DFT results

| compound | space group | system | method | result | expt. |
|---|---|---|---|---|---|
| B2 PdMn | Pm-3m | - | DFT-LDA | volume per atom 13.6 Å^3/atom | volume 15.63 Å³/atom (diffraction) |
| rocksalt silver monobromide | #225 | - | MACE-MPA-0 (machine-learned potential) | volume per atom 25.0 Å^3/atom | volume 24.04 Å³/atom (diffraction) |
| magnesium tin nitride (MgSnN2) | #160 | - | GGA-PBEsol | Voigt–Reuss–Hill shear modulus 55.49 GPa; VRH-averaged elastic modulus E 144.6 GPa; C11 228.1 GPa; C12 86.91 GPa; C13 60.36 GPa; C33 230.8 GPa | - |
| As2Mg4S | #123 | - | GGA-PBEsol | density 3.064 g/cc; mean NN distance 2.634 Å; a-axis length 5.367 Å; c 5.251 Å; avg. NN distance at the S site (6 neighbors) 2.664 Å | - |
| BaO3Ta | #221 | - | GGA-PBEsol | volume per atom 13.6 Å^3/atom | - |
| CoO4V | #65 | - | GGA-PBEsol | a-axis length 6.161 Å; b lattice parameter 6.237 Å; c 2.805 Å; density 5.358 g/cc; mean NN distance 1.860 Å; shortest center-to-vertex distance in the V coordination polyhedron 1.876 Å | - |
| ordered In0.5Ga0.5As0.5Sb0.5 | #6 | -4.5% biaxial strain in the (010) plane | GGA-PBEsol | ΔE vs. the undeformed cell 37.76 meV/atom; average in-plane stress (σ_xx + σ_yy)/2 (tensile > 0) -4.746 GPa | - |
| Ag4NiPdSn2 | #6 | +2% biaxial strain in the (001) plane | PBE+rVV10L | D(E) averaged from about 0.2 eV below to about 0.2 eV above E_F 0.401 states/eV per atom | - |
| aluminium antimonide (AlSb) | #216 | - | DFT-LDA | calculated direct gap E_g,dir 1.726 eV | smallest direct gap 2.3 eV |
| ZnGeNAs | P3m1 | at 2.5 GPa | PBE+D3 | volume per atom 16.4 Å^3/atom | - |
| PdPtSi | #216 | +3% uniaxial strain along [001], other dimensions held | PET-MAD-S 1.6 (machine-learned potential) | lowest q = 0 optical phonon frequency ν_opt (minus sign if imaginary) 142.6 cm-1 | - |
| cadmium metagermanate (CdGeO3) | #167 | -1% biaxial strain in the (0001) plane | r2SCAN meta-GGA | hole effective mass (harmonic mean over directions) 1.869 m0; ΔE vs. the undeformed cell 3.427 meV/atom; average in-plane stress (σ_xx + σ_yy)/2 (tensile > 0) -5.078 GPa | - |